Calculated properties

## Pb3NiEu in I4mm, no. 107
PET-OMat-S (machine-learned potential) results
bulk modulus B: 48 GPa

## P2S3 (diphosphorus trisulfide) in Pnma, no. 62
rev-vdW-DF2 results
hole effective mass (harmonic mean over directions): 0.634 m₀

## Al4NPAs2 in P-4m2, no. 115
GFN1-xTB (tight binding) results
remark: without LO-TO splitting
top zone-centre optical mode: 437 cm⁻¹

## full-Heusler AlCo2Mn, +1.6% biaxial strain in the (110) plane
DFT-LDA results
density of states within about 0.2 eV of the Fermi energy: 0.560 states/eV per atom
average v_F: 1.483 10⁵ m/s
spin polarisation in the vicinity of the Fermi level: 83.18 %
largest single-site spin moment (m_max): 2.547 μ_B

## CaSnO3 (calcium stannate) in P4/mbm, no. 127
DFT-LDA results
hole effective mass (harmonic mean over directions): 0.963 m₀

## ordered Ge0.5Sn0.5Ta2C2 in I-4, no. 82
PET-OMat-S (machine-learned potential) results
frequency of the lowest Γ-point optical mode (negative values denote imaginary frequencies): 49.37 cm⁻¹

## Cu3IrTa4 in Pmmm, no. 47, +2.25% uniaxial strain along [010]
HISS+SOC results
atomic volume: 15.1 A^3/atom

## wurtzite mercury telluride
optB88-vdW results
second-order elastic constant C44: 8.70 GPa
Poisson's ratio (Voigt–Reuss–Hill average): 0.365
longitudinal sound velocity v_l (polycrystalline): 2.590 km/s
S-wave velocity of the polycrystalline material: 1.195 km/s
Debye temperature from elastic wave velocities: 119.6 K
measured: HgTe (F-43m): Poisson's ratio 0.344 (isotropic average of measured elastic constants), longitudinal speed of sound 2.76 km/s (298 K); HgTe (sphalerite, F-43m): Debye temperature 142 K (0 K)

## ordered PuAs0.75P0.25 in Pm-3m, no. 221, +1.5% biaxial strain in the (001) plane
r2SCAN meta-GGA results
average in-plane stress (tensile positive): 2.805 GPa

## Al2GaZr in I4/mmm, no. 139
PET-OMAD-S (machine-learned potential) results
atomic volume: 17.2 A^3/atom

## Pb4SSe2Te in F222
PET-OMAD-S (machine-learned potential) results
atomic volume: 29.2 A^3/atom

## AlGa3N3P in R3m, no. 160
HSE06 hybrid DFT results
calculated lowest direct bandgap: 0.929 eV

## GaAlS2Se in Cmc21, no. 36, +0.8% biaxial strain in the (010) plane
DD-r2SCANH results
calculated lowest direct bandgap: 3.723 eV

## PtCo2Cu2Al5 in C2/m
MACE-MPA-0 (machine-learned potential) results
formation energy: -0.48 eV atom⁻¹

## hexagonal zirconium monoxide
r2SCAN meta-GGA results
a: 5.286 Å
length of lattice vector c: 3.194 Å
mass per unit volume: 6.910 g/cm^3
mean nearest-neighbour (NN) spacing: 2.185 Å
shortest center-to-vertex distance in the O coordination polyhedron: 2.145 Å
distance from oxygen to the furthest atom in its first coordination sphere: 2.264 Å

## WUN4 in P4/mmm, no. 123, +1% biaxial strain in the (001) plane
r2SCAN meta-GGA results
atomic volume: 11.1 A^3/atom

## HgSnGePAs in Pm
DFT (PBEsol) results
atomic volume: 23.9 A^3/atom

## Au3KRb2Sb2 in R-3m, no. 166
r2SCAN meta-GGA results
mass per unit volume: 6.558 g/cm^3
mean nearest-neighbour (NN) spacing: 3.061 Å
a: 6.479 Å
length of lattice vector c: 21.82 Å
avg. NN distance at the Au site (2 neighbors): 2.670 Å

## RuNa3F7 in Cm, no. 8
r2SCAN meta-GGA results
largest single-site spin moment (m_max): 1.640 μ_B

## AuAl3In2Se8 in P-4
DFT (PBEsol) results
remark: without LO-TO splitting
top zone-centre optical mode: 383 cm⁻¹

## MoNbW6Ta2 in Amm2, no. 38
DFT (PBEsol) results
atomic volume: 16.1 A^3/atom

## ordered Hf0.5Ti0.5Br3 in P-31m, no. 162, +4.5% biaxial strain in the (11-20) plane
DFT (PBEsol) results
remark: doubtful: the k-mesh, or the interpolation on it, may be too coarse
largest single-site spin moment (m_max): 0.721 μ_B

## NbS2 (niobium disulfide) in R-3m, no. 166
r2SCAN+rVV10 results
density of states within about 0.2 eV of the Fermi energy: 0.618 states/eV per atom
average v_F: 4.360 10⁵ m/s

## GaNi2Ti in P4/mmm, no. 123
HSE06 hybrid DFT results
Debye temperature from elastic wave velocities: 408.9 K